Relaxed structures from a DFT study of Ag on Hf's site in HfS2 (P-3m1)

They can include metastable forms and reference structures, such as a clean host or a free molecule. Learned potentials proposed many of the starting structures, and made any amorphous part.

A periodic cell (AgHf35S72, charge -2, atomic moments summing to 0.7 μB), relaxed in r2SCAN+rVV10:
108
Lattice="10.8913 -6.2881 -5.8801 0 12.5762 -5.8801 10.8913 6.2881 5.8801" pbc="T T T"
Ag 10.892 6.289 -11.757
S 10.892 -2.087 -7.28
S 9.079 1.06 -7.312
S 12.705 1.059 -7.312
S 7.258 4.198 -7.317
S 10.892 4.199 -7.31
S 14.526 4.199 -7.315
S 5.449 7.333 -7.314
S 9.074 7.339 -7.31
S 12.711 7.341 -7.31
S 16.335 7.334 -7.314
S 3.639 10.488 -7.337
S 7.26 10.479 -7.31
S 10.893 10.48 -7.299
S 14.523 10.478 -7.313
S 18.145 10.488 -7.339
Hf 10.892 0.001 -5.861
Hf 5.446 3.145 -5.879
Hf 9.069 3.148 -5.881
Hf 12.714 3.148 -5.881
Hf 3.621 6.311 -5.872
Hf 7.254 6.294 -5.88
Hf 10.893 6.296 -5.886
Hf 14.531 6.296 -5.879
Hf 18.163 6.312 -5.872
Hf 5.418 9.441 -5.874
Hf 9.067 9.438 -5.874
Hf 12.719 9.439 -5.874
Hf 16.366 9.443 -5.875
Hf 3.519 12.573 -5.874
Hf 14.565 12.575 -5.879
Hf 9.144 -3.19 -5.793
Hf 12.637 -3.191 -5.788
S 7.258 2.105 -4.452
S 14.525 2.105 -4.453
S 3.614 8.386 -4.471
S 18.171 8.389 -4.473
S 5.442 11.522 -4.453
S 9.073 11.53 -4.452
S 12.711 11.53 -4.451
S 16.346 11.524 -4.455
S 9.063 -0.991 -4.43
S 12.72 -0.989 -4.429
S 10.892 2.123 -4.445
S 5.452 5.236 -4.447
S 9.079 5.25 -4.449
S 12.707 5.25 -4.449
S 16.332 5.236 -4.447
S 7.257 8.383 -4.446
S 10.893 8.387 -4.447
S 14.527 8.385 -4.446
S 1.851 11.467 -4.433
S 19.938 11.473 -4.442
S 10.89 -3.964 -4.281
S 10.894 16.542 -1.596
S 9.073 1.047 -1.427
S 12.711 1.047 -1.426
S 1.845 1.104 -1.435
S 5.438 1.053 -1.422
S 16.342 1.054 -1.425
S 19.933 1.11 -1.444
S 3.613 4.188 -1.405
S 7.257 4.192 -1.432
S 10.89 4.19 -1.43
S 14.526 4.194 -1.431
S 18.17 4.191 -1.407
S 5.452 7.341 -1.431
S 9.077 7.327 -1.428
S 12.705 7.327 -1.429
S 16.332 7.341 -1.431
S 7.259 10.472 -1.425
S 10.892 10.453 -1.432
S 14.525 10.472 -1.425
S 9.064 13.566 -1.449
S 12.721 13.568 -1.448
Hf 9.147 15.768 -0.09
Hf 12.64 15.767 -0.085
Hf 7.219 0.002 0.002
Hf 10.892 0 0.001
Hf 18.265 0.003 -0.004
Hf 5.418 3.134 -0.003
Hf 9.065 3.137 -0.004
Hf 12.716 3.139 -0.004
Hf 16.366 3.136 -0.004
Hf 3.621 6.265 -0.006
Hf 7.253 6.281 0.001
Hf 10.891 6.281 0.008
Hf 14.529 6.283 0.002
Hf 18.163 6.266 -0.006
Hf 5.446 9.432 0.001
Hf 9.07 9.429 0.003
Hf 12.715 9.429 0.003
Hf 10.893 12.575 -0.017
S 7.26 2.099 1.435
S 10.891 2.097 1.421
S 14.523 2.098 1.432
S 5.449 5.243 1.436
S 9.073 5.236 1.432
S 12.709 5.237 1.432
S 16.335 5.244 1.436
S 7.258 8.378 1.437
S 10.892 8.378 1.432
S 14.526 8.379 1.439
S 9.079 11.518 1.434
S 12.705 11.517 1.434
S 10.892 14.664 1.401
S 3.638 2.088 1.461
S 18.145 2.089 1.458

A periodic cell (AgHf35S72, atomic moments summing to 0.7 μB), relaxed in r2SCAN+rVV10:
108
Lattice="10.8913 -6.2881 -5.8801 0 12.5762 -5.8801 10.8913 6.2881 5.8801" pbc="T T T"
Ag 10.89 6.286 -11.759
S 10.89 -2.1 -7.276
S 9.076 1.048 -7.313
S 12.7 1.048 -7.313
S 7.263 4.193 -7.315
S 10.89 4.194 -7.308
S 14.516 4.192 -7.317
S 5.441 7.328 -7.314
S 9.071 7.338 -7.305
S 12.707 7.337 -7.305
S 16.338 7.329 -7.314
S 3.634 10.489 -7.334
S 7.254 10.48 -7.313
S 10.889 10.476 -7.31
S 14.524 10.482 -7.313
S 18.147 10.49 -7.335
Hf 10.888 0.012 -5.873
Hf 5.444 3.141 -5.878
Hf 9.078 3.144 -5.876
Hf 12.703 3.144 -5.876
Hf 16.333 3.14 -5.879
Hf 3.626 6.287 -5.874
Hf 7.257 6.29 -5.875
Hf 10.889 6.29 -5.874
Hf 14.521 6.29 -5.876
Hf 18.154 6.288 -5.876
Hf 5.431 9.429 -5.89
Hf 9.068 9.433 -5.874
Hf 12.711 9.433 -5.875
Hf 16.35 9.431 -5.89
Hf 3.597 12.571 -5.876
Hf 7.239 12.573 -5.879
Hf 10.889 12.573 -5.88
Hf 9.103 -3.138 -5.799
Hf 12.676 -3.138 -5.796
S 3.601 8.398 -4.468
S 18.178 8.398 -4.469
S 1.759 11.53 -4.481
S 20.021 11.53 -4.488
S 9.07 -1.014 -4.42
S 12.706 -1.011 -4.419
S 7.259 2.098 -4.447
S 10.89 2.105 -4.436
S 14.52 2.096 -4.447
S 5.441 5.236 -4.444
S 9.072 5.239 -4.442
S 12.707 5.239 -4.443
S 16.338 5.237 -4.445
S 7.248 8.387 -4.447
S 10.889 8.387 -4.444
S 14.531 8.387 -4.448
S 5.425 11.516 -4.446
S 9.066 11.532 -4.448
S 12.713 11.532 -4.449
S 16.354 11.518 -4.449
S 10.89 -4.085 -4.326
S 10.89 16.657 -1.552
S 9.072 13.583 -1.459
S 12.709 13.586 -1.456
S 1.758 1.042 -1.39
S 9.065 1.039 -1.43
S 12.712 1.039 -1.431
S 20.02 1.044 -1.395
S 5.423 1.052 -1.43
S 16.353 1.055 -1.432
S 3.601 4.174 -1.411
S 7.245 4.183 -1.43
S 10.889 4.183 -1.435
S 14.53 4.184 -1.432
S 18.178 4.174 -1.409
S 5.439 7.333 -1.433
S 9.071 7.329 -1.435
S 12.707 7.33 -1.435
S 16.337 7.334 -1.433
S 7.257 10.473 -1.43
S 10.888 10.465 -1.44
S 14.521 10.473 -1.429
Hf 9.105 15.71 -0.081
Hf 12.677 15.712 -0.078
Hf 14.538 -0.001 0
Hf 18.181 -0.001 -0.002
Hf 5.426 3.139 0.011
Hf 9.067 3.138 -0.005
Hf 12.71 3.138 -0.005
Hf 16.347 3.142 0.012
Hf 3.623 6.282 -0.003
Hf 7.255 6.28 -0.003
Hf 10.889 6.28 -0.004
Hf 14.521 6.279 -0.002
Hf 18.153 6.284 -0.002
Hf 9.074 9.425 -0.002
Hf 12.702 9.425 -0.001
Hf 10.89 12.559 -0.005
S 7.253 2.091 1.434
S 10.889 2.094 1.43
S 14.524 2.092 1.435
S 5.438 5.241 1.435
S 9.071 5.234 1.426
S 12.707 5.233 1.427
S 16.338 5.242 1.436
S 7.261 8.377 1.438
S 10.889 8.377 1.43
S 14.516 8.377 1.438
S 9.077 11.522 1.434
S 12.702 11.522 1.435
S 10.891 14.671 1.398
S 3.631 2.08 1.458
S 18.146 2.083 1.454

A periodic cell (AgHf35S72, charge -3), relaxed in r2SCAN+rVV10:
108
Lattice="10.8913 -6.2881 -5.8801 0 12.5762 -5.8801 10.8913 6.2881 5.8801" pbc="T T T"
S 10.898 -2.098 -7.335
S 9.086 1.046 -7.319
S 12.707 1.045 -7.319
S 7.267 4.187 -7.317
S 10.897 4.19 -7.325
S 14.527 4.189 -7.32
S 5.457 7.333 -7.314
S 9.083 7.334 -7.32
S 12.712 7.333 -7.321
S 16.342 7.335 -7.316
S 3.651 10.468 -7.328
S 7.271 10.468 -7.314
S 10.899 10.479 -7.306
S 14.527 10.47 -7.315
S 18.152 10.472 -7.333
Ag 10.76 -6.008 -5.857
Hf 7.285 -0.035 -5.884
Hf 10.897 -0.041 -5.872
Hf 9.083 3.132 -5.891
Hf 12.712 3.131 -5.892
Hf 7.261 6.285 -5.887
Hf 10.898 6.282 -5.9
Hf 14.536 6.287 -5.89
Hf 5.422 9.444 -5.867
Hf 9.078 9.432 -5.882
Hf 12.72 9.432 -5.883
Hf 16.377 9.445 -5.87
Hf 3.527 12.563 -5.876
Hf 7.228 12.569 -5.884
Hf 10.898 12.571 -5.876
Hf 14.567 12.569 -5.883
Hf 18.274 12.567 -5.885
S 9.067 -1.02 -4.457
S 12.725 -1.021 -4.458
S 7.271 2.102 -4.458
S 10.898 2.094 -4.459
S 14.526 2.1 -4.463
S 5.459 5.232 -4.458
S 9.088 5.236 -4.459
S 12.709 5.237 -4.461
S 16.338 5.232 -4.462
S 3.658 8.353 -4.452
S 7.273 8.374 -4.454
S 10.899 8.37 -4.455
S 14.527 8.376 -4.455
S 18.142 8.354 -4.457
S 5.477 11.518 -4.451
S 9.084 11.518 -4.452
S 12.71 11.518 -4.452
S 16.322 11.522 -4.456
S 1.941 11.446 -4.405
S 19.84 11.436 -4.389
S 10.897 -3.939 -4.322
S 19.775 1.16 -1.557
S 1.965 1.118 -1.507
S 10.904 16.613 -1.482
S 5.479 1.046 -1.432
S 9.088 1.046 -1.427
S 12.707 1.048 -1.425
S 16.311 1.049 -1.431
S 3.649 4.208 -1.431
S 7.268 4.188 -1.433
S 10.897 4.192 -1.428
S 14.526 4.189 -1.429
S 18.14 4.217 -1.43
S 5.458 7.331 -1.434
S 9.088 7.327 -1.433
S 12.708 7.327 -1.43
S 16.334 7.333 -1.431
S 7.271 10.47 -1.436
S 10.898 10.467 -1.436
S 14.525 10.468 -1.432
S 9.073 13.59 -1.439
S 12.723 13.588 -1.437
Hf 1.768 3.037 -0.006
Hf 20.027 3.048 -0.007
Hf 5.419 3.118 -0.018
Hf 9.074 3.135 0
Hf 12.719 3.136 0.003
Hf 16.375 3.121 -0.016
Hf 3.617 6.25 -0.005
Hf 7.26 6.28 -0.003
Hf 10.897 6.284 0.011
Hf 14.535 6.28 0.002
Hf 5.452 9.427 -0.012
Hf 9.081 9.434 -0.005
Hf 12.713 9.434 -0.002
Hf 16.343 9.427 -0.005
Hf 7.289 12.602 -0.004
Hf 10.898 12.604 -0.022
Hf 14.508 12.602 -0.004
Hf 9.145 15.801 -0.015
Hf 12.661 15.803 -0.004
S 3.641 2.094 1.445
S 7.265 2.094 1.428
S 10.896 2.093 1.43
S 14.53 2.094 1.429
S 18.159 2.092 1.443
S 5.456 5.233 1.426
S 9.081 5.236 1.432
S 12.711 5.236 1.435
S 16.34 5.233 1.43
S 7.265 8.38 1.421
S 10.896 8.379 1.432
S 14.528 8.379 1.428
S 9.087 11.516 1.427
S 12.707 11.517 1.427
S 10.897 14.647 1.441

A periodic cell (AgHf17S36, charge +1), relaxed in r2SCAN+rVV10 with forces of up to 0.14 eV/Å left:
54
Lattice="10.8913 0 0 5.4457 9.4321 0 0 0 11.7602" pbc="T T T"
Hf 5.428 3.135 0.034
Hf 8.956 3.489 0.025
Ag 5.755 8.988 0.048
Hf 9.084 9.427 0.021
Hf 7.288 0.028 0.228
S 10.614 1.947 1.025
S 12.714 5.182 1.342
S 3.549 2.12 1.409
S 5.483 5.277 1.383
S 9.117 5.402 1.438
S 7.243 2.22 1.498
S 14.649 8.251 1.488
S 10.98 8.372 1.519
S 7.505 8.231 1.564
S 1.8 1.044 4.417
S 5.436 1.048 4.421
S 9.071 1.048 4.42
S 3.622 4.185 4.426
S 7.25 4.186 4.429
S 10.882 4.175 4.405
S 5.447 7.336 4.426
S 9.059 7.341 4.419
S 12.707 7.334 4.412
Hf 10.891 6.28 5.839
Hf 3.62 0 5.862
Hf 7.252 0.001 5.852
Hf 5.439 3.133 5.859
Hf 9.067 3.142 5.859
Hf 12.696 3.138 5.856
Hf 3.634 6.29 5.851
Hf 7.245 6.282 5.862
Hf 16.324 9.429 5.861
S 3.612 2.088 7.303
S 7.256 2.087 7.3
S 10.88 2.091 7.303
S 5.434 5.225 7.283
S 9.075 5.241 7.284
S 12.698 5.243 7.28
S 7.256 8.382 7.289
S 10.886 8.372 7.278
S 14.508 8.387 7.295
S 5.431 7.058 10.081
S 3.628 4.108 10.232
S 1.859 0.912 10.325
S 7.216 4.171 10.257
S 10.862 4.291 10.268
S 9.123 7.385 10.284
S 12.787 7.506 10.347
S 5.593 1.021 10.415
S 9.562 1.188 10.964
Hf 1.85 3.198 11.616
Hf 7.201 6.366 11.619
Hf 3.705 6.319 11.671
Hf 10.969 6.354 11.675

The host's own cell (HfS2), relaxed in HSE06 with the lattice held:
3
Lattice="3.6304 0 0 -1.8152 3.1441 0 0 0 5.8801" pbc="T T T"
Hf 0 0 0
S 0 2.096 1.434
S 1.815 1.048 4.446

A periodic cell (AgHf17S36, charge +1), relaxed in HSE06:
54
Lattice="10.8913 0 0 5.4457 9.4321 0 0 0 11.7602" pbc="T T T"
Ag 0.005 -0.001 0.017
Hf 7.259 0.003 0.012
Hf 9.069 3.17 0.012
Hf 12.708 3.157 0.012
Hf 3.634 6.272 0.019
Hf 7.276 6.26 0.021
Hf 9.084 9.422 0.019
Hf 5.443 3.138 0.06
S 10.887 2.032 1.419
S 12.701 5.243 1.448
S 7.2 8.408 1.43
S 10.897 8.375 1.444
S 14.595 8.42 1.432
S 3.615 2.086 1.45
S 7.277 2.091 1.453
S 5.449 5.245 1.462
S 9.098 5.246 1.454
S 10.891 4.184 4.439
S 9.061 7.346 4.438
S 12.717 7.345 4.439
S 1.818 1.049 4.461
S 9.071 1.048 4.461
S 5.443 1.063 4.469
S 3.642 4.19 4.47
S 7.245 4.191 4.472
S 5.444 7.335 4.461
Hf -0.001 0 5.895
Hf 7.257 0.002 5.894
Hf 1.815 3.145 5.893
Hf 5.441 3.145 5.923
Hf 9.074 3.147 5.89
Hf 7.26 6.294 5.898
Hf 10.889 6.294 5.864
Hf 14.519 6.292 5.896
Hf 9.075 9.431 5.895
S 3.617 2.089 7.349
S 7.271 2.091 7.347
S 10.889 2.1 7.325
S 9.086 5.249 7.318
S 12.69 5.249 7.317
S 5.445 5.255 7.349
S 7.263 8.388 7.332
S 10.888 8.372 7.321
S 14.515 8.387 7.329
S 5.449 1.054 10.349
S 3.644 4.189 10.344
S 7.249 4.185 10.337
S 10.893 4.186 10.33
S 9.067 7.335 10.337
S 12.73 7.342 10.337
S 1.753 1.011 10.36
S 9.146 1.02 10.364
S 5.457 7.4 10.375
Hf 10.904 6.294 11.731

A periodic cell (AgHf17S36, net moment 1 μB), relaxed in HSE06:
54
Lattice="10.8913 0 0 5.4457 9.4321 0 0 0 11.7602" pbc="T T T"
Hf 5.435 3.114 0.021
Ag 5.445 9.427 0.002
Hf 9.049 9.418 0.01
Hf 12.67 3.14 0.094
Hf 9.088 3.161 0.087
S 5.446 5.242 1.399
S 9.061 5.292 1.436
S 12.734 5.287 1.426
S 7.201 8.374 1.382
S 10.897 8.384 1.429
S 14.592 8.4 1.378
S 3.633 2.073 1.46
S 7.252 2.079 1.461
S 10.88 2.195 1.548
S 5.449 7.335 4.449
S 9.073 7.342 4.445
S 12.715 7.34 4.441
S 1.818 1.043 4.453
S 5.451 1.05 4.455
S 9.077 1.044 4.452
S 3.638 4.191 4.457
S 7.257 4.187 4.46
S 10.897 4.187 4.451
Hf 3.634 0.002 5.884
Hf 1.822 3.137 5.885
Hf 5.445 3.138 5.895
Hf 9.078 3.138 5.884
Hf 3.636 6.292 5.881
Hf 7.26 6.29 5.882
Hf 10.895 6.292 5.872
Hf 5.446 9.429 5.883
Hf 12.711 9.431 5.883
S 3.63 2.09 7.329
S 7.266 2.089 7.323
S 10.895 2.093 7.313
S 5.447 5.239 7.319
S 9.082 5.241 7.306
S 12.707 5.241 7.306
S 7.266 8.386 7.313
S 10.894 8.381 7.311
S 14.522 8.384 7.315
S 5.456 7.226 10.219
S 5.44 1.037 10.334
S 3.606 4.133 10.344
S 7.276 4.128 10.33
S 9.088 7.344 10.312
S 12.704 7.353 10.309
S 1.744 1.024 10.387
S 9.136 1.047 10.381
S 10.89 4.175 10.367
Hf 3.666 6.28 11.675
Hf 7.248 6.257 11.681
Hf 10.906 6.301 11.747
Hf 7.289 0.01 11.756

A periodic cell (AgHf17S36, charge -1), relaxed in HSE06 with forces of up to 0.11 eV/Å left:
54
Lattice="10.8913 0 0 5.4457 9.4321 0 0 0 11.7602" pbc="T T T"
Ag 0.004 0.001 0.001
Hf 10.918 6.316 0.016
Hf 9.018 9.416 0.011
Hf 9.127 3.177 0.198
Hf 12.637 3.154 0.202
S 5.451 5.256 1.343
S 7.197 8.345 1.342
S 14.608 8.374 1.331
S 9.022 5.363 1.426
S 12.782 5.358 1.418
S 10.903 8.402 1.427
S 3.659 2.069 1.477
S 7.23 2.073 1.472
S 10.887 2.358 1.677
S 5.449 1.043 4.444
S 3.629 4.189 4.448
S 7.266 4.187 4.45
S 5.447 7.34 4.442
S 9.08 7.341 4.448
S 12.709 7.342 4.444
S 1.819 1.048 4.454
S 9.076 1.047 4.454
S 10.895 4.2 4.474
Hf 0.002 0 5.879
Hf 3.635 0.003 5.879
Hf 7.261 0 5.88
Hf 1.82 3.141 5.891
Hf 5.446 3.135 5.872
Hf 9.078 3.14 5.89
Hf 3.634 6.289 5.869
Hf 7.259 6.29 5.869
Hf 10.896 6.3 5.887
S 3.637 2.091 7.317
S 7.258 2.091 7.314
S 10.895 2.093 7.315
S 5.446 5.229 7.29
S 9.074 5.245 7.308
S 12.714 5.244 7.31
S 7.266 8.384 7.303
S 10.893 8.392 7.315
S 14.522 8.383 7.304
S 5.457 7.074 10.084
S 5.441 1.031 10.333
S 3.563 4.075 10.343
S 7.322 4.069 10.335
S 9.114 7.36 10.29
S 12.685 7.365 10.283
S 1.736 1.06 10.429
S 9.148 1.087 10.419
S 10.893 4.176 10.418
Hf 3.706 6.279 11.559
Hf 7.217 6.255 11.563
Hf 7.326 0.017 11.749
Hf 5.426 3.117 11.745

A periodic cell (AgHf17S36, charge -2, net moment 1 μB), relaxed in HSE06 with forces of up to 0.10 eV/Å left:
54
Lattice="10.8913 0 0 5.4457 9.4321 0 0 0 11.7602" pbc="T T T"
Ag 0.003 0.001 0.001
Hf 10.91 6.303 0.043
Hf 8.994 9.422 0.014
Hf 9.128 3.117 0.098
Hf 12.645 3.106 0.104
S 5.448 5.243 1.394
S 9.05 5.295 1.415
S 12.755 5.294 1.415
S 7.302 8.319 1.437
S 14.509 8.343 1.419
S 10.902 8.401 1.417
S 3.651 2.087 1.463
S 7.241 2.087 1.455
S 10.888 2.324 1.608
S 5.449 1.045 4.445
S 3.631 4.191 4.45
S 7.266 4.19 4.449
S 5.448 7.339 4.445
S 9.08 7.339 4.448
S 12.708 7.341 4.446
S 1.82 1.047 4.454
S 9.076 1.047 4.452
S 10.894 4.197 4.465
Hf 0.001 0 5.879
Hf 3.636 0 5.879
Hf 7.261 0 5.88
Hf 1.819 3.142 5.887
Hf 5.448 3.137 5.878
Hf 9.076 3.141 5.886
Hf 3.634 6.29 5.872
Hf 7.262 6.29 5.872
Hf 10.895 6.298 5.881
S 3.636 2.092 7.313
S 7.259 2.092 7.313
S 10.893 2.094 7.313
S 5.447 5.235 7.296
S 9.076 5.242 7.308
S 12.712 5.243 7.309
S 7.265 8.385 7.305
S 10.894 8.389 7.315
S 14.521 8.384 7.306
S 5.455 7.109 10.154
S 5.441 1.03 10.343
S 1.835 1.09 10.342
S 9.041 1.114 10.324
S 3.589 4.139 10.347
S 7.294 4.138 10.345
S 9.103 7.345 10.306
S 12.693 7.346 10.297
S 10.894 4.19 10.366
Hf 7.35 0.01 11.747
Hf 5.434 3.13 11.717
Hf 3.697 6.327 11.657
Hf 7.216 6.316 11.663

A periodic cell (AgHf17S36, charge -3), relaxed in HSE06:
54
Lattice="10.8913 0 0 5.4457 9.4321 0 0 0 11.7602" pbc="T T T"
Ag 10.893 0.024 0.015
Hf 9.13 3.058 0.001
Hf 3.688 6.37 -0.001
Hf 12.808 9.431 0.001
Hf 10.898 6.288 0.06
S 3.639 2.097 1.444
S 7.26 2.097 1.448
S 5.45 5.231 1.449
S 9.069 5.237 1.401
S 12.725 5.234 1.404
S 10.896 8.398 1.406
S 10.894 2.289 1.536
S 7.412 8.297 1.522
S 14.393 8.306 1.521
S 1.815 1.05 4.447
S 5.448 1.047 4.45
S 9.079 1.048 4.448
S 3.628 4.193 4.448
S 7.265 4.194 4.447
S 5.448 7.339 4.444
S 9.08 7.335 4.448
S 12.707 7.338 4.448
S 10.894 4.191 4.451
Hf 0.002 -0.001 5.88
Hf 3.628 0 5.877
Hf 5.447 3.145 5.886
Hf 9.078 3.143 5.881
Hf 12.705 3.144 5.885
Hf 3.634 6.29 5.874
Hf 7.263 6.291 5.879
Hf 10.893 6.288 5.874
Hf 12.711 9.431 5.883
S 3.632 2.093 7.31
S 7.261 2.097 7.31
S 10.892 2.092 7.315
S 5.446 5.243 7.308
S 9.075 5.24 7.313
S 12.712 5.239 7.312
S 7.261 8.384 7.314
S 10.891 8.385 7.311
S 14.525 8.383 7.312
S 1.953 1.125 10.237
S 8.932 1.135 10.234
S 5.451 7.156 10.231
S 10.895 4.197 10.31
S 9.086 7.332 10.311
S 12.707 7.333 10.315
S 5.451 1.032 10.353
S 3.622 4.197 10.355
S 7.275 4.194 10.357
Hf 5.45 3.141 11.7
Hf 1.77 3.06 11.758
Hf 7.215 6.372 11.757
Hf 8.985 9.43 11.758

A periodic cell (AgHf17S36, charge -1, net moment 2 μB), relaxed in HSE06:
54
Lattice="10.8913 0 0 5.4457 9.4321 0 0 0 11.7602" pbc="T T T"
Ag 0.003 0 0
Hf 7.315 0.003 0.001
Hf 3.66 6.322 0.006
Hf 7.249 6.31 0.003
Hf 10.905 6.288 0.016
S 3.628 2.098 1.432
S 7.262 2.104 1.433
S 5.45 5.235 1.443
S 9.084 5.242 1.427
S 12.714 5.232 1.424
S 10.892 8.388 1.415
S 10.891 2.148 1.455
S 7.302 8.354 1.459
S 14.486 8.358 1.47
S 7.262 4.19 4.446
S 10.893 4.192 4.445
S 9.076 7.336 4.446
S 12.709 7.336 4.447
S 1.82 1.049 4.454
S 5.449 1.053 4.452
S 9.075 1.053 4.454
S 3.636 4.191 4.452
S 5.451 7.333 4.454
Hf 0.001 0 5.88
Hf 7.263 -0.001 5.88
Hf 5.451 3.147 5.885
Hf 9.076 3.15 5.88
Hf 12.707 3.147 5.879
Hf 3.633 6.288 5.88
Hf 7.267 6.282 5.88
Hf 10.892 6.287 5.875
Hf 9.081 9.429 5.88
S 3.632 2.096 7.31
S 7.266 2.094 7.312
S 10.89 2.099 7.307
S 5.448 5.243 7.313
S 9.082 5.242 7.313
S 12.705 5.243 7.309
S 7.264 8.38 7.305
S 10.894 8.378 7.309
S 14.522 8.383 7.309
S 5.452 1.044 10.345
S 1.858 1.076 10.291
S 9.042 1.08 10.301
S 3.63 4.2 10.337
S 7.26 4.191 10.334
S 10.893 4.198 10.316
S 5.452 7.285 10.306
S 9.084 7.329 10.327
S 12.715 7.335 10.328
Hf 5.439 3.144 11.744
Hf 9.096 3.124 11.757
Hf 12.683 3.112 11.754
Hf 9.029 9.43 11.759

The host's own cell (HfS2), relaxed in DD-RSH-CAM with the lattice held:
3
Lattice="3.6304 0 0 -1.8152 3.1441 0 0 0 5.8801" pbc="T T T"
Hf 0 0 0
S 0 2.096 1.438
S 1.815 1.048 4.443

A periodic cell (AgHf17S36, charge +1), relaxed in DD-RSH-CAM:
54
Lattice="10.8913 0 0 5.4457 9.4321 0 0 0 11.7602" pbc="T T T"
Ag 0.006 0 0.016
Hf 7.263 0.01 0.012
Hf 1.818 3.15 0.012
Hf 9.069 3.166 0.012
Hf 3.64 6.274 0.02
Hf 7.276 6.262 0.022
Hf 9.08 9.427 0.02
Hf 5.441 3.128 0.064
S 10.889 2.047 1.433
S 12.7 5.24 1.441
S 7.209 8.407 1.438
S 10.897 8.377 1.439
S 14.588 8.417 1.434
S 3.61 2.083 1.456
S 7.283 2.091 1.456
S 5.452 5.243 1.46
S 9.099 5.244 1.451
S 10.889 4.177 4.433
S 9.058 7.346 4.444
S 12.719 7.345 4.441
S 1.812 1.05 4.458
S 9.073 1.05 4.455
S 5.446 1.067 4.475
S 3.64 4.19 4.477
S 7.247 4.187 4.473
S 5.444 7.34 4.463
Hf 3.624 0.006 5.895
Hf 7.265 0.005 5.893
Hf 10.887 0.005 5.895
Hf 5.444 3.149 5.927
Hf 9.076 3.143 5.888
Hf 12.702 3.141 5.892
Hf 7.254 6.289 5.9
Hf 10.892 6.285 5.86
Hf 14.521 6.295 5.898
S 3.615 2.096 7.349
S 7.274 2.092 7.347
S 10.887 2.101 7.328
S 9.087 5.246 7.312
S 12.694 5.245 7.313
S 7.259 8.387 7.327
S 10.889 8.37 7.309
S 14.519 8.388 7.33
S 5.441 5.256 7.355
S 5.449 1.052 10.348
S 3.648 4.189 10.348
S 7.242 4.184 10.344
S 10.895 4.179 10.333
S 9.06 7.342 10.338
S 12.735 7.347 10.342
S 1.759 1.014 10.352
S 9.14 1.024 10.355
S 5.458 7.385 10.361
Hf 10.901 6.297 11.728

A periodic cell (AgHf17S36, net moment 1 μB), relaxed in DD-RSH-CAM:
54
Lattice="10.8913 0 0 5.4457 9.4321 0 0 0 11.7602" pbc="T T T"
Hf 5.433 3.116 0.021
Ag 5.445 9.427 0.003
Hf 9.048 9.417 0.01
Hf 12.671 3.141 0.095
Hf 9.088 3.163 0.087
S 5.446 5.244 1.403
S 9.062 5.294 1.441
S 12.734 5.289 1.43
S 7.206 8.37 1.387
S 10.897 8.383 1.432
S 14.588 8.394 1.383
S 3.634 2.072 1.464
S 7.251 2.079 1.463
S 10.88 2.206 1.559
S 1.818 1.045 4.45
S 9.078 1.045 4.449
S 10.896 4.186 4.447
S 5.448 7.335 4.446
S 9.073 7.341 4.441
S 12.715 7.339 4.438
S 5.45 1.051 4.452
S 3.638 4.189 4.454
S 7.258 4.187 4.455
Hf 3.633 0.001 5.884
Hf 1.821 3.139 5.885
Hf 5.446 3.139 5.895
Hf 9.079 3.138 5.884
Hf 3.635 6.291 5.881
Hf 7.261 6.29 5.882
Hf 10.895 6.29 5.872
Hf 5.447 9.43 5.883
Hf 12.711 9.431 5.883
S 3.63 2.09 7.331
S 7.267 2.09 7.327
S 10.895 2.094 7.317
S 5.447 5.241 7.322
S 9.082 5.242 7.31
S 12.707 5.241 7.311
S 7.266 8.385 7.316
S 10.894 8.38 7.313
S 14.523 8.383 7.317
S 5.457 7.216 10.209
S 5.44 1.038 10.332
S 3.605 4.131 10.339
S 7.275 4.126 10.326
S 9.087 7.343 10.307
S 12.704 7.351 10.305
S 1.748 1.028 10.383
S 9.131 1.051 10.377
S 10.891 4.174 10.365
Hf 3.665 6.278 11.674
Hf 7.249 6.256 11.68
Hf 10.906 6.301 11.747
Hf 7.29 0.009 11.756

A periodic cell (AgHf17S36, charge -1), relaxed in DD-RSH-CAM:
54
Lattice="10.8913 0 0 5.4457 9.4321 0 0 0 11.7602" pbc="T T T"
Ag 0.004 0.001 0
Hf 10.917 6.314 0.017
Hf 9.019 9.416 0.012
Hf 9.124 3.178 0.2
Hf 12.639 3.153 0.203
S 5.451 5.259 1.344
S 7.204 8.342 1.348
S 14.604 8.371 1.336
S 9.022 5.364 1.431
S 12.783 5.358 1.422
S 10.903 8.401 1.431
S 3.662 2.069 1.482
S 7.228 2.073 1.476
S 10.886 2.357 1.681
S 5.448 1.043 4.443
S 3.627 4.188 4.443
S 7.268 4.187 4.445
S 5.447 7.34 4.439
S 9.081 7.34 4.444
S 12.707 7.34 4.442
S 9.077 1.049 4.451
S 1.817 1.05 4.451
S 10.895 4.198 4.467
Hf 0.002 0 5.879
Hf 3.632 0.002 5.879
Hf 7.264 0.001 5.88
Hf 1.818 3.143 5.891
Hf 5.447 3.138 5.872
Hf 9.079 3.141 5.891
Hf 3.635 6.288 5.869
Hf 7.26 6.289 5.869
Hf 10.895 6.295 5.887
S 3.637 2.092 7.319
S 7.258 2.093 7.317
S 10.894 2.093 7.32
S 5.447 5.232 7.295
S 9.073 5.245 7.313
S 12.715 5.244 7.315
S 7.264 8.383 7.308
S 10.893 8.39 7.317
S 14.523 8.381 7.308
S 5.458 7.076 10.08
S 5.441 1.032 10.329
S 3.562 4.075 10.338
S 7.323 4.069 10.329
S 9.116 7.361 10.285
S 12.682 7.365 10.278
S 1.741 1.062 10.424
S 9.141 1.091 10.413
S 10.893 4.174 10.416
Hf 3.704 6.28 11.557
Hf 7.219 6.255 11.561
Hf 7.325 0.017 11.749
Hf 5.426 3.119 11.744
